Calculations on titanium nitride with DFT (PBEsol) yield a bulk modulus of 301 GPa. When it is measured, the bulk modulus is 282 GPa (powder, radial X-ray diffraction in a diamond-anvil cell at 54.7 degrees).

With DFT (PBE), we obtain for Ba$_2$ZrTiSe$_6$ (P$\bar{3}$m1) (pressure: 3 GPa) a density of states within about 0.2 eV of the Fermi level of 0.316 states/eV per atom.

Calculations on Cu$_3$MnF$_6$ (R$\bar{3}$) with PBE+U yield a lattice constant a of 9.456 Å and a lattice constant c of 10.15 Å.

Calculations on TaMoRu3Co3 (P4mm) with r2SCAN meta-GGA yield a formation energy of 0.0 eV/atom.

With DFT (PBEsol), we obtain for TaNb2W3 (P1) a density of states within about 0.4 eV of the Fermi level of 0.677 states/eV per atom and an energy relative to the Amm2 order of -3.191 meV/atom.

With DFT-LDA, we obtain for Cd$_3$Ge$_2$MgO$_6$ (P4mm) (fixed Cd$_3$Sn$_2$MgO$_6$ cell) (remark: doubtful) a density of states within about 0.4 eV of the Fermi level of 0.111 states/eV per atom.

Calculations on HgMgS$_2$ (P6$_3$mc) with DFT (PBEsol) yield a bulk modulus of 59 GPa.

With MACE-MPA-0 (machine-learned potential), we obtain for TiMn4Al8 (I4/mmm) (remark: without LO-TO splitting) a highest zone-center phonon frequency of 346 cm-1.

Calculations on Ga$_2$SeS (P3m1) (+2% strain applied along the [1$\bar{1}$00] axis) with PBE+D3(BJ) yield an energy relative to the unstrained cell of 2.415 meV/atom and a uniaxial stress, positive in tension of 1.780 GPa.

With HSE06 hybrid DFT, we obtain for LaMnBiO (P4/nmm) (at 4 GPa) a calculated smallest direct gap of 1.232 eV and a largest spin moment on one atom of 4.301 μB.

Calculations on NbNiAl$_2$ (Fm$\bar{3}$m) with DFT-LDA yield a density of states within about 0.2 eV of the Fermi level of 0.924 states/eV per atom and a mean Fermi velocity of 2.760 10⁵ m/s.

Calculations on a freestanding sheet of MoSeTe with Stillinger-Weber (force field) yield a lowest optical phonon at the zone centre (negative if imaginary) of 97.18 cm⁻¹.

Calculations on TiRu (Pm$\bar{3}$m) (fixed ZrRu cell) with DFT (PBE) yield an elastic constant C44 of 42.88 GPa, a Drude plasma energy (mean over directions) of 3.674 eV, a resistivity times mean free path, ρλ (mean over directions) of 21.34 10⁻¹⁶ Ω m², a Poisson's ratio (Hill average) of 0.218, a longitudinal speed of sound in a polycrystal of 4.864 km/s and a transverse speed of sound in a polycrystal of 2.919 km/s.

Calculations on Sr2ZrRuO6 (I4/m) with DFT (PBEsol) yield a density of states within about 0.2 eV of the Fermi level of 0.268 states/eV per atom, a spin polarisation near the Fermi level of -96.19 % and a largest spin moment on one atom of 1.062 μB.

With DFT (PBE), we obtain for ZrTiMn (Imma) a calculated band gap of 0.0 eV.

Calculations on Ti$_2$SiGe (P2/m) with r2SCAN meta-GGA yield a volume of 15 Å³/atom.

With DFT-LDA, we obtain for Ga$_4$TeSe$_3$ (P$\bar{3}$m1) (P$\bar{3}$m1-type order, 0% pairs of dissimilar atoms) an energy relative to the P-3m1 order with 17% unlike pairs of -0.228 meV/atom.

Calculations on CdZnSe$_2$ (P$\bar{4}$m2) (+3% (001) biaxial strain, out-of-plane dimension fixed) with r2SCAN meta-GGA yield a hole mass (harmonic mean over directions) of 0.250 m_e, an energy relative to the unstrained cell of 15.45 meV/atom and a mean in-plane stress, positive in tension of 3.239 GPa.

Calculations on 21R-silicon carbide (R3m) with PET-OMAD-S+D3(BJ) (machine-learned potential) yield a volume of 10 Å³/atom. In experiments on SiC (P3m1), the volume is 10.35 Å³/atom (diffraction).

With rev-vdW-DF2, we obtain for W3MoSe8 (Pmm2) (+3% biaxial strain in the (010) plane) a mean electron effective mass of 0.60 m_e.

With SevenNet-0 (machine-learned potential), we obtain for GeCd$_2$Zn$_5$O$_8$ (P3m1) a volume of 14 Å³/atom.

With Stillinger-Weber (force field), we obtain for 8H-zinc sulfide (+2.4% (0001) biaxial strain, out-of-plane dimension fixed) an energy relative to the unstrained cell of 10.94 meV/atom and a mean in-plane stress, positive in tension of 3.600 GPa.

With DFT (PBE), we obtain for GaAl$_2$PAs$_2$ (Imm2) a formation energy of -0.5 eV/atom.

With GW (G0W0 from PBE), we obtain for HfSnO$_4$ (Pmmn) a calculated smallest direct gap of 3.246 eV.